Task: estimate the DFT-r2SCAN result for PbN3Br (P21/m, No. 11).
Answer: ⟨d⟩ from the Br site to its 16 NNs 3.418 Å

Q: What does DFT-HSE06 give for PbTlBr3 (I4/mcm, No. 140)?
A: The theoretical smallest direct gap is 2.676 eV and the structural energy difference relative to the Pnma form is 29.60 meV per atom.

Task: estimate the PBEsol+SOC result for Co7Nb2 (C2/m, No. 12).
Answer: theoretical band gap E_g 0.00 eV

Q: What does DFT-PBEsol give for GaNiMo4S8 (F-43m, No. 216)?
A: The mass per unit volume is 5.396 g cm⁻³, the average distance from each atom to its closest neighbor is 2.222 Å, the a is 9.817 Å and the ⟨d⟩ from the Mo site to its 6 NNs is 2.454 Å.

Task: estimate the DFT-PBEsol result for Ga2Sc3N5 (C2/m) (+1% biaxial strain in the (010) plane) (remark: doubtful).
Answer: average electron effective mass 0.47 m_e

Q: What does WC give for Cu3Li (Pm-3m, No. 221)?
A: The atomic volume is 11.3 Å^3/atom.

Q: What does SOGGA give for Hg2SSe (R3m) (R3m order with 38% unlike pairs) (remark: doubtful: it includes the strain energy of another functional's geometry)?
A: The E − E(R3m order, 25% unlike pairs) is 0.033 meV per atom.

Q: What does rev-vdW-DF2 give for TlSbSe (Cm, No. 8)?
A: The formation energy is -0.16 eV atom⁻¹.

Task: estimate the DFT-HSE06 result for MnLi2GeSe4 (I-42m, No. 121) (up-up-down spin configuration).
Answer: magnetization M 0.21 μB/atom

Q: What does HSE06+D3 give for C6H4Br2O2S (Pc, No. 7)?
A: The theoretical smallest direct gap is 4.254 eV.

Q: What does DFT-HSE06 give for Ga2Si2O7 (C2/m)?
A: The theoretical band gap E_g is 5.69 eV.

Task: estimate the PBEsol+DMFT result for V2Ti2HfN5 (R3m, No. 160).
Answer: largest long-lived d-shell local moment in the paramagnetic state 1.368 μB, max. instantaneous d moment 2.159 μB and quasiparticle mass renormalisation 2.472

Task: estimate the HSEsol result for AlCl3 (R-3).
Answer: theoretical band gap E_g 6.69 eV

Q: What does SevenNet-0 (machine-learned potential) give for Ce3CaSe4 (Cmmm, No. 65)?
A: The G_VRH is 28.25 GPa, the Hill-averaged Young's modulus is 73.44 GPa, the Poisson's ratio (Voigt–Reuss–Hill average) is 0.300, the polycrystalline P-wave velocity is 4.042 km/s, the polycrystalline transverse sound velocity is 2.160 km/s and the Debye characteristic temperature from elastic data is 240.6 K.

Q: What does Stillinger-Weber (force field) give for ZnCd4STe4 (R3m, No. 160)?
A: The K_0 is 48 GPa.

Q: What does HSEsol+SOC give for PdPtCoY4 (P2/m, No. 10)?
A: The theoretical band gap E_g is 0.00 eV.

Task: estimate the DFT-r2SCAN result for Nb3Si5C8 (P3m1, No. 156) (ε_[1-100] = +2.4%, uniaxial).
Answer: mean density of states in a window of roughly ±0.4 eV centred on E_F 0.320 states/eV per atom, E_strain 7.347 meV per atom and uniaxial stress σ (positive in tension) 8.344 GPa

Q: What does DFT-HSE06 give for CuMoHf6 (Pmmm, No. 47) (keeping the Ti6MoCu lattice)?
A: The theoretical band gap E_g is 0.00 eV.

Experiment gives unstrained Au2U (P6/mmm) an ordered moment of 1 μB (for U, 2 K, magnetometry and neutron diffraction).
Task: estimate the DFT-PBEsol result for Au2U (Cmmm, No. 65) ((001) biaxial strain, ε = +2%) (remark: doubtful: the result may have an error that comes from the set-up or the analysis).
Answer: maximum local spin moment 2.199 μB

Q: What does HSE03 give for WAs (P4/nmm, No. 129)?
A: The theoretical band gap E_g is 0.00 eV.

In the lab, Ta (Im-3m) shows a band gap of 0 eV (a metal, no gap).
Q: What does HSEsol give for Ta (Fd-3m, No. 227)?
A: The theoretical band gap E_g is 0.00 eV.

Task: estimate the PET-MAD-S 1.6 (machine-learned potential) result for Pt2SnHfTe8 (P2/m, No. 10) (remark: doubtful: it includes the strain energy of another functional's geometry).
Answer: formation energy -0.44 eV atom⁻¹

Q: What does DFT-PBEsol give for InFe2S2 (I4/mmm, No. 139)?
A: The mean density of states in a window of roughly ±0.2 eV centred on E_F is 0.295 states/eV per atom.

Q: What does BEEF-vdW give for NiV3S6 (R-3, No. 148) (remark: doubtful)?
A: The mean density of states in a window of roughly ±0.2 eV centred on E_F is 0.782 states/eV per atom, the near-E_F spin polarization is 92.52 % and the maximum local spin moment is 1.351 μB.